Compound, Space group, System, Method, Remark, Result, experiment
Al4N2PAs, Pm, -, PBEsol+D3(BJ), -, DOS within ~0.2 eV of E_F 0.090 states/eV per atom, -
TaN, P6₃/mmc, -, PBEsol, -, DOS within ~0.2 eV of E_F 0.252 states/eV per atom; polycrystalline shear modulus in the Voigt-Reuss-Hill approximation 214.9 GPa; Hill Young's modulus E_H 536.4 GPa; elastic stiffness coefficient c11 556.1 GPa; elastic stiffness coefficient c12 294.9 GPa; elastic stiffness coefficient c13 163.4 GPa, TaN (hcp): Young's modulus 575.6 GPa
ZrTiGeSi₃, C2, -3% biaxial (001) strain at constant perpendicular cell length, PBE, -, DOS within ~0.2 eV of E_F 0.353 states/eV per atom; E(ε) − E(0) 29.58 meV per atom; average in-plane stress (tensile positive) -10.73 GPa, -
CoNiIn₂, P4/mmm, -2.4% (001) biaxial strain, RPBE, -, DOS within ~0.2 eV of E_F 0.600 states/eV per atom; mean Fermi speed 4.467 10⁵ m/s; spin polarisation near the Fermi level -13.68 %; maximum local spin moment 0.740 Bohr magnetons; E(ε) − E(0) 7.254 meV per atom; average in-plane stress (tensile positive) -2.460 GPa, -
rock-salt VC, Fm-3m, +0.8% (001) biaxial strain, PBEsol, -, DOS within ~0.2 eV of E_F 0.562 states/eV per atom; mean Fermi speed 4.675 10⁵ m/s; E(ε) − E(0) 2.299 meV per atom; average in-plane stress (tensile positive) 5.962 GPa, -
B2 NiAl, Pm-3m, -, PBE, -, DOS within ~0.2 eV of E_F 0.421 states/eV per atom; mean Fermi speed 7.128 10⁵ m/s; Drude plasma energy ħω_p averaged over directions 7.114 eV; intraband plasma frequency ω_p (E ∥ ab) 7.119 eV; Drude plasma energy ħω_p along the c axis 7.104 eV; direction-averaged ρλ 7.418 10⁻¹⁶ Ω m², -
Ag₆GaBi, Pmm2, -, PBEsol, -, DOS within ~0.2 eV of E_F 0.287 states/eV per atom, -
Co₆PtNi, P-6m2, under uniaxial strain of +1.6% in the [0001] direction, r2SCAN, -, DOS within ~0.2 eV of E_F 0.562 states/eV per atom; spin polarisation near the Fermi level -53.60 %; maximum local spin moment 1.907 Bohr magnetons, -
ThFe₂, Fd-3m, at 3 GPa, LDA (VWN), -, DOS within ~0.2 eV of E_F 1.354 states/eV per atom; spin polarisation near the Fermi level -57.83 %; maximum local spin moment 1.750 Bohr magnetons, -
SnPb3C2Ge2, P3m1, -, r²SCAN+SOC, -, DOS within ~0.2 eV of E_F 0.188 states/eV per atom, -
TaVO₄, Cmmm, constrained to the TaNbO₄ lattice, PBE, -, DOS within ~0.2 eV of E_F 0.429 states/eV per atom; spin polarisation near the Fermi level 82.15 %; maximum local spin moment 1.705 Bohr magnetons, -
PbHgSSe, Pmm2, -, PBEsol, doubtful, DOS within ~0.2 eV of E_F 0.099 states/eV per atom, -
Ru, -, -, PBEsol, -, DOS within ~0.2 eV of E_F 0.773 states/eV per atom; mean Fermi speed 7.072 10⁵ m/s; polycrystalline shear modulus in the Voigt-Reuss-Hill approximation 216.8 GPa; Hill Young's modulus E_H 539.3 GPa; elastic stiffness coefficient c11 633.0 GPa; elastic stiffness coefficient c12 207.3 GPa, "shear modulus 172.7 GPa, Young's modulus 412 GPa, C11 576.3 GPa (hexagonal, single crystal, 293 K, ultrasonic), C12 187.4 GPa (hexagonal, single crystal, 293 K, ultrasonic)"
PbCuPF, P4/mmm, -, r2SCAN, -, DOS within ~0.2 eV of E_F 0.189 states/eV per atom; mean Fermi speed 10.74 10⁵ m/s, -
Li5ZrNAs2, P4/mmm, -, r2SCAN, "doubtful: the k-mesh, or the interpolation on it, may be too coarse", DOS within ~0.2 eV of E_F 0.082 states/eV per atom, -
CoCu, Cmme, -, PBE, -, DOS within ~0.2 eV of E_F 0.848 states/eV per atom; mean Fermi speed 3.583 10⁵ m/s; spin polarisation near the Fermi level -63.95 %; maximum local spin moment 1.732 Bohr magnetons, -
SnTiSe₃Te, -, ultrathin sheet, WC, -, DOS within ~0.2 eV of E_F 0.287 states/eV per atom, -
rock-salt GeC, Fm-3m, -, GFN1-xTB (tight binding), -, DOS within ~0.2 eV of E_F 0.469 states/eV per atom; mean Fermi speed 5.413 10⁵ m/s; total energy with respect to the Cm structure 799.5 meV per atom, -
TaPtS₄, P2/m, at 1.5 GPa, LDA, -, DOS within ~0.2 eV of E_F 0.539 states/eV per atom, -
1T-TiTe₂, -, -, r²SCAN+rVV10, -, DOS within ~0.2 eV of E_F 0.397 states/eV per atom; mean Fermi speed 4.024 10⁵ m/s, -
Na₂InPb, F-43m, -, PBE, -, DOS within ~0.2 eV of E_F 0.643 states/eV per atom; mean Fermi speed 6.588 10⁵ m/s, -
Cr₆RuIrN₂, P4/mmm, +3% (001) biaxial strain, PBE, -, DOS within ~0.2 eV of E_F 1.356 states/eV per atom; E(ε) − E(0) 34.04 meV per atom; average in-plane stress (tensile positive) 15.78 GPa, -
Ba₂FeTaO₆, P4/mmm, -, PBE, -, DOS within ~0.2 eV of E_F 0.240 states/eV per atom; spin polarisation near the Fermi level -54.92 %; maximum local spin moment 3.491 Bohr magnetons, -
Pd, -, -, LDA, -, DOS within ~0.2 eV of E_F 2.061 states/eV per atom; mean Fermi speed 3.061 10⁵ m/s; polycrystalline shear modulus in the Voigt-Reuss-Hill approximation 57.05 GPa; Hill Young's modulus E_H 157.8 GPa; elastic stiffness coefficient c11 270.8 GPa; elastic stiffness coefficient c12 203.1 GPa, "shear modulus 44 GPa (ultrasonic pulse-echo overlap), Young's modulus 117 GPa (cold worked), C11 222.13 GPa (single crystal, 293 K, ultrasonic), C12 176 GPa (fcc, 298 K)"
HfPt2Se6, P-3m1, -1% uniaxial strain along [1-100], rSCAN, -, DOS within ~0.2 eV of E_F 0.101 states/eV per atom, -
Mn3Co, P4/mmm, +3% biaxial strain in the (001) plane, PBE, doubtful, DOS within ~0.2 eV of E_F 0.953 states/eV per atom; mean Fermi speed 2.163 10⁵ m/s; spin polarisation near the Fermi level 55.95 %; maximum local spin moment 2.896 Bohr magnetons; E(ε) − E(0) 16.14 meV per atom; average in-plane stress (tensile positive) 7.243 GPa, -
InAl₂, P-3m1, -, LDA, -, DOS within ~0.2 eV of E_F 0.424 states/eV per atom; mean Fermi speed 12.93 10⁵ m/s, -
CoAg₂Cu, P-6m2, +1% biaxial (0001) strain at constant perpendicular cell length, r2SCAN, -, DOS within ~0.2 eV of E_F 0.434 states/eV per atom; mean Fermi speed 6.515 10⁵ m/s; spin polarisation near the Fermi level -37.02 %; maximum local spin moment 2.114 Bohr magnetons, -
Al3B5Si, Amm2, -, r²SCAN+D3(BJ), -, DOS within ~0.2 eV of E_F 0.171 states/eV per atom, -
MoZrN₂, P-6m2, constrained to the HfZrN₂ lattice, PBEsol, -, DOS within ~0.2 eV of E_F 0.697 states/eV per atom; mean Fermi speed 3.202 10⁵ m/s, -
Ti4MoCN4, Imm2, -, PBE, -, DOS within ~0.2 eV of E_F 0.460 states/eV per atom, -
CoAgSi₂, Pmn2₁, constrained to the CoCuSi₂ lattice, PBEsol, -, DOS within ~0.2 eV of E_F 0.337 states/eV per atom, -